Simulation summary

According to BEEF-vdW, NiBiTe in Pmn21 has a volume per atom of 24.4 Å3/atom.

According to rev-vdW-DF2, SnPtS4 in P3m1, trigonal (2 + 2 superlattice) has a volume per atom of 21.0 Å3/atom.

According to PET-OMat-S (machine-learned potential), SrAuP in Cmc2_1, orthorhombic has a volume per atom of 25.4 Å3/atom.

According to DFT (LDA), CeFeGe3 in I4mm, tetragonal (at 2.5 GPa) has a volume per atom of 16.8 Å3/atom.

At the DFT (r2SCAN) level, InAl3PAs3 in Pmm2 shows a volume per atom of 23.5 Å3/atom.

At the DFT-PBEsol level, Ca2FeCo3Si2P2 in C2 (-1.2% biaxial strain in the (001) plane) shows a volume per atom of 13.7 Å3/atom.

At the optB88-vdW level, Sr3AuN in Pm-3m, cubic shows a volume per atom of 27.4 Å3/atom.

According to MACE-MPA-0 (machine-learned potential), Ba2BiSbO6 in R-3 has a volume per atom of 16.3 Å3/atom. Measurements on it find a volume of 15.66 Å³/atom (diffraction).

At the hybrid DFT (HSE06) level, SrRhGe3 in I4mm, tetragonal shows a volume per atom of 20.0 Å3/atom.

According to DFT-PBEsol, Cd6Te4SSe in Cm, monoclinic has a volume per atom of 31.3 Å3/atom.

According to DFT-PBEsol, Ga5N2P3 in R3m, rhombohedral has a volume per atom of 16.4 Å3/atom.

According to SCAN, La2ScAg in P4mm, tetragonal has a volume per atom of 28.7 Å3/atom.

At the DFT (r2SCAN) level, strontium zinc oxide in P3_121, trigonal shows a volume per atom of 15.2 Å3/atom. Measurements on SrZnO2 (Pnma) find a volume of 13.90 Å³/atom (diffraction).

At the DFT (LDA) level, Pd3Ag2AuO6 in P2/m, monoclinic shows a volume per atom of 13.0 Å3/atom.

According to hybrid DFT (HSE06), InGa2AsSb2 in P3m1, trigonal (-4.5% biaxial strain in the (10-10) plane) has a volume per atom of 27.3 Å3/atom.

According to DFT (r2SCAN), K4H2ClBr in P2/m, monoclinic has a volume per atom of 28.5 Å3/atom.